Computed values

According to PET-OMat-S (machine-learned potential), tetragonal NiPtTa<sub>4</sub> (space group P4/mcc) has an elastic constant C44 of 92.66 GPa, a Poisson's ratio (Hill average) of 0.325, a longitudinal speed of sound in a polycrystal of 4.548 km/s, a transverse speed of sound in a polycrystal of 2.316 km/s and an elastic Debye temperature of 302.1 K. At the DFT-HSE06 level, Se<sub>Te</sub><sup>0</sup> in orthorhombic ordered ZnS<sub>0.5</sub>Se<sub>0.25</sub>Te<sub>0.25</sub> (space group Pmm2) (32-atom supercell) shows a theoretical widest gap near the Fermi level of 2.150 eV and a theoretical gap between filled and empty levels of 2.150 eV. According to DFT-PBEsol, trigonal F<sub>6</sub>LiRbRh (space group P312) has a lowest optical phonon at the zone centre (negative if imaginary) of 60.76 cm⁻¹. At the DFT-HSE06 level, the hexagonal CaHg<sub>2</sub>(11-20) surface (space group P6/mmm) (film 12.2 angstroms in thickness) (remark: doubtful: it includes the strain energy of another functional's geometry) shows a surface energy of 0.75 J/m². At the HISS level, tetragonal BeGeSb<sub>2</sub> (space group I-42d) shows a theoretical smallest direct gap of 1.115 eV and a hole mass (harmonic mean over directions) of 0.161 m_e. According to HSE12s, orthorhombic O<sub>5</sub>RbSr<sub>2</sub>Ta (space group Immm) has a theoretical band gap of 5.20 eV. At the DFT-HSE06 level, a neutral O vacancy in LiO (space group P42/mnm) (32-atom cell) shows a theoretical widest gap near the Fermi level of 5.247 eV and a theoretical gap between filled and empty levels of 5.247 eV. When undoped LiO (P63/mmc) is measured, the optical gap is 3.0 eV (powder, 295 K, UV/Vis diffuse reflectance). According to DFT-PBEsol, tetragonal GeO<sub>4</sub>Zr (space group I4<sub>1</sub>/amd) has a shear modulus (Hill average) of 83.89 GPa, a Young's modulus (Hill average) of 221.9 GPa, an elastic constant C11 of 354.8 GPa, an elastic constant C12 of 83.69 GPa, an elastic constant C13 of 145.9 GPa and an elastic constant C33 of 444.6 GPa. At the PBEsol+DMFT level, ZrV2Ga4 (space group I4/mmm) shows a largest lasting moment of a d shell in the paramagnet of 0.231 μB and a largest instantaneous moment of a d shell of 1.906 μB. At the DFT-PBEsol level, the tetragonal SbTi<sub>3</sub>(101) surface (space group I4/mcm) (film 9.3 angstroms in thickness) shows a work function of 3.70 eV. At the WC level, the orthorhombic Au<sub>2</sub>BiSr<sub>2</sub>(110) surface (space group Cmmm) (film 13.5 angstroms in thickness) (remark: doubtful) shows a work function of 2.73 eV. At the r2SCAN+rVV10 level, Bi substituting for Ge in orthorhombic GeS (space group Pnma) (1 in 16) shows a lattice constant a of 10.85 Å, a lattice constant b of 3.622 Å, a lattice constant c of 4.330 Å, a mean distance from the doped site to its 3 nearest neighbours of 2.721 Å and a change in volume per atom of 0.327 %. According to DFT-r2SCAN, triclinic AlGa<sub>2</sub>Nb<sub>4</sub>O<sub>16</sub>Sc (space group P1) (remark: doubtful) has a hole mass (harmonic mean over directions) of 1.916 m_e. At the DFT-r2SCAN level, Pb<sub>In</sub> (next to 3 Cu, 6 In and 2 Ni) in trigonal CuIn<sub>3</sub>Ni (space group P3m1) (1/18 substitution) shows a lattice constant a of 4.486 Å, a lattice constant c of 5.301 Å, a mean distance from the doped site to its 11 nearest neighbours of 3.027 Å and a change in volume per atom of 1.265 %. According to vdW-DF2, the (11-20) surface of PtAu2 (space group P-3m1) (4.3 Å film) has a density of states within about 0.2 eV of the Fermi level of 0.799 states/eV per atom. At the DFT-r2SCAN level, monoclinic CuMgSi<sub>2</sub>SrZn (space group C2/m) shows a volume of 19.0 Å³ per atom. According to HSE06+D3(BJ), Bi substituting for Te (site 2 of 2) in InGa2TeSe2 (space group P3m1) (1 in 8) (remark: doubtful: it includes the strain energy of another functional's geometry) has a substitution energy of 1.69 eV. At the PET-OMAD-S (machine-learned potential) level, the rhombohedral ordered Mg<sub>0.25</sub>Hg<sub>0.75</sub>Se<sub>0.25</sub>Te<sub>0.75</sub>(11-20) surface (space group R3m) (film 4.5 angstroms in thickness) shows a surface energy of 0.17 J/m². At the DFT-r2SCAN level, In<sub>Mg</sub> in orthorhombic Ca<sub>3</sub>MgO<sub>4</sub> (space group Cmmm) (1/4 substitution) shows a lattice constant a of 6.649 Å, a lattice constant b of 9.422 Å, a lattice constant c of 3.338 Å, a mean distance from the doped site to its 6 nearest neighbours of 2.436 Å and a change in volume per atom of 2.832 %. According to DFT-PBEsol, Co<sub>Al</sub><sup>0</sup> in tetragonal Al<sub>4</sub>CoFe<sub>2</sub> (space group I4/mmm) (28-atom host supercell, chemical potentials taken from the elemental phases) has a formation energy of 1.48 eV. According to r2SCAN+D3(BJ)-ATM, the cubic Al<sub>5</sub>S<sub>8</sub>(001) surface (space group F-43m) (film 4.9 angstroms in thickness) has a surface energy of 0.28 J/m². According to DFT-r2SCAN, Ir<sub>Co</sub> in cubic AlCo<sub>2</sub>Mn (space group Fm-3m) (1/16 substitution) has a density of states within about 0.4 eV of the Fermi level of 0.658 states/eV per atom, a spin polarisation near the Fermi level of 31.66 %, a net spin moment of the cell of 32.86 μB and a largest spin moment on one atom of 2.948 μB. At the DFT (LDA) level, Pd substituting for Ru (14-fold site) in Ru3AuAl4 (space group Pmmm) (1 in 12) shows a density of states within about 0.4 eV of the Fermi level of 0.247 states/eV per atom. At the DFT-HSE06 level, trigonal AuHfHgLi<sub>3</sub> (space group P3m1) shows a theoretical band gap of 0.00 eV. At the HISS level, Ca2ZrO4 (space group Pbam) shows a theoretical smallest direct gap of 6.347 eV. At the vdW-DF level, the orthorhombic ordered Mg<sub>0.5</sub>Hg<sub>0.5</sub>S(010) surface (space group Pmc2<sub>1</sub>) (film 7.0 angstroms in thickness) shows a theoretical smallest direct gap of 2.068 eV. According to HSE12s, the (001) surface of Sr4Ag (space group I4/m) (8.1 Å film) has a theoretical band gap of 0.00 eV. According to DFT (LDA), Va<sub>Mg</sub><sup>0</sup> in tetragonal Ca<sub>2</sub>MgNi<sub>2</sub> (space group P4/mbm) (30-atom host supercell, chemical potentials taken from the elemental phases) (remark: doubtful: it includes the strain energy of another functional's geometry) has a formation energy of 1.66 eV. At the DFT-HSE06 level, Sn<sub>Sc</sub> in monoclinic LaScSe<sub>4</sub>Tl<sub>2</sub> (space group P2/m) (1/4 substitution) shows a theoretical widest gap near the Fermi level of 1.365 eV and a theoretical gap between filled and empty levels of 0.000 eV. According to HISS, the monoclinic AsAuSn(100) surface (space group C2) (film 13.3 angstroms in thickness) (remark: doubtful: it includes the strain energy of another functional's geometry) has a surface energy of 0.61 J/m². At the SG4 level, Li<sub>Zn</sub> (8-fold site) in monoclinic Ca<sub>3</sub>Zn<sub>4</sub> (space group C2/m) (1/20 substitution) shows a density of states within about 0.4 eV of the Fermi level of 0.692 states/eV per atom. According to DFT-r2SCAN, rhombohedral InSTi<sub>2</sub> (space group R-3m) has a lattice constant a of 3.399 Å and a lattice constant c of 21.33 Å.